## In4TeSe2S [P3m1], P substituting for S, 1 in 4
LDA results
remark: doubtful: it includes the strain energy of another functional's geometry
substitution energy: 1.63 eV

## RbF (rubidium fluoride) [No. 225], (001)-oriented surface, 13.7-Å-thick slab
LDA results
surface energy: 0.23 J/m²

## Ru (ruthenium metal) [No. 225]
LDA (VWN) results
density of states within about 0.4 eV of the Fermi level: 1.060 states/eV per atom

## HfZr2N3 [I4/mmm], (001) surface, 6.8 Å film
PBEsol results
density of states within about 0.2 eV of the Fermi level: 0.325 states/eV per atom

## ordered In0.5Al0.5P [No. 8], (010)-oriented surface, 10.0-Å-thick slab
HSE06@PBE results
calculated band gap: 2.29 eV
experiment: In0.5Al0.5P (zincblende random alloy, F-43m): smallest direct gap = 2.6 eV (film, low-temperature optical absorption)

## Pt-Hg compound Pt3Hg [No. 221], (111)-oriented surface, 9.2-Å-thick slab
WC results
remark: doubtful: it includes the strain energy of another functional's geometry
surface energy: 1.29 J/m²

## In-Pb compound InPb [No. 119]
r2SCAN results
density of states within about 0.4 eV of the Fermi level: 0.534 states/eV per atom

## potassium lithium tantalum oxide (KLi4TaO5) [No. 2]
MACE-MPA-0 (machine-learned potential) results
elastic Debye temperature: 447.1 K

## GaTe (gallium(II) telluride) [No. 160]
PBE+D3(BJ) results
lattice constant a: 4.080 Å
lattice constant c: 24.80 Å
density: 5.500 g/cm³
mean distance to the nearest neighbour: 2.563 Å
mean spacing of the layers: 8.266 Å
experiment: GaTe (monoclinic, C2/m): density = 5.44 g/cm³

## CdZnPF [No. 187], (11-20)-oriented surface, 8.1-Å-thick slab
LDA results
surface energy: 0.39 J/m²

## cadmium tin oxide (CdSn2O3) [No. 12], (100)-oriented surface, 4.6-Å-thick slab
vdW-DF-C09 results
remark: doubtful: it includes the strain energy of another functional's geometry
surface energy: 0.86 J/m²

## Ru-Ir compound RuIr [No. 166], (11-20)-oriented surface, 4.1-Å-thick slab
revPBE results
density of states within about 0.2 eV of the Fermi level: 1.195 states/eV per atom

## double perovskite MgLa2TiO6, (010)-oriented surface, 8.4-Å-thick slab
PBEsol results
mean distance to the nearest neighbour: 2.017 Å
distance between the film's outermost nuclei: 7.455 Å
shortest distance between two atoms: 1.834 Å

## Na3Li3Cl4I2 [No. 10]
PBEsol results
volume: 22.4 Å³ per atom

## ordered TlSe0.75S0.25 [No. 42]
optB86b-vdW results
remark: doubtful: it includes the strain energy of another functional's geometry
formation energy: -0.27 eV per atom

## In2Ga2As3N [No. 6]
PBEsol results
formation energy: -0.14 eV per atom

## K-In-Ga compound KIn2Ga2 [No. 139], (100)-oriented surface, 9.2-Å-thick slab
PBEsol results
surface energy: 0.55 J/m²

## ordered Cd0.5Hg0.5S0.75Se0.25 [No. 25]
PET-MAD-S 1.6 (machine-learned potential) results
formation energy: -0.52 eV per atom

## Te [P3121], (0001) surface, 6.0 Å film
HSEsol results
ionization energy: 6.10 eV
experiment: Te (P3121): ionisation energy = 4.9 eV (sum of gap and electron affinity)

## beta-quartz germanium oxide [No. 180]
r2SCAN results
remark: doubtful: it includes the strain energy of another functional's geometry
formation energy: -1.64 eV per atom
experiment: GeO2 (phase not stated): formation enthalpy = -538 kJ/mol (298 K)

## C3Si [No. 160], (11-20)-oriented surface, 5.7-Å-thick slab
PBE results
ionization energy: 5.08 eV

## TiSiO4 [C2], N substituting for O (site 5 of 5), 12.5% N
LDA results
net spin moment of the cell: 1 μB
largest spin moment on one atom: 0.674 μB

## Mn-Au compound MnAu2 [No. 139], (001)-oriented surface, 4.3-Å-thick slab
PBE results
work function: 4.73 eV

## Ba2AlTaO6 [P4/mmm], Cd substituting for Al, 1 in 4
r2SCAN+D3(BJ) results
remark: doubtful: the run may have ended in a false, metastable or unconverged electronic or spin state
net spin moment of the cell: 0.000 μB
largest spin moment on one atom: 0.000 μB

## ordered CdS0.2Te0.8 [No. 160], (11-20)-oriented surface, 6.9-Å-thick slab
r2SCAN results
remark: doubtful: it includes the strain energy of another functional's geometry
surface energy: 0.28 J/m²

## SnSb2Se2Te2 [No. 160]
LDA results
shear modulus (Hill average): 27.11 GPa
Young's modulus (Hill average): 67.52 GPa
elastic constant C11: 92.22 GPa
elastic constant C12: 25.45 GPa
elastic constant C13: 30.07 GPa
elastic constant C33: 53.19 GPa

## ordered NaBiS1.5Te0.5 [No. 8], (010)-oriented surface, 4.2-Å-thick slab
LDA results
calculated smallest direct gap: 1.988 eV

## ordered In0.5Ga0.5AlO3 [No. 146], point defect Zn_{Al} (site 2 of 2), site fraction 1/8
MACE-MPA-0+D3(BJ) (machine-learned potential) results
substitution energy: 5.05 eV

## ordered Hf0.8Zr0.2Se2 [No. 12], 2D form, 1L nanosheet
PBE+D3(BJ) results
hole mass (harmonic mean over directions): 0.174 m_e

## PtNi6 [C2/m], (100) surface, 5.0 Å film
LDA results
calculated band gap: 0.00 eV

## PbSO3 (lead(II) sulfite) [No. 11], (010)-oriented surface, 8.0-Å-thick slab
PBEsol results
calculated band gap: 2.55 eV

## B20 RuGe [P213], (001) surface, 4.9 Å film
PBE results
mean distance to the nearest neighbour: 2.413 Å
distance between the film's outermost nuclei: 3.113 Å
shortest distance between two atoms: 2.413 Å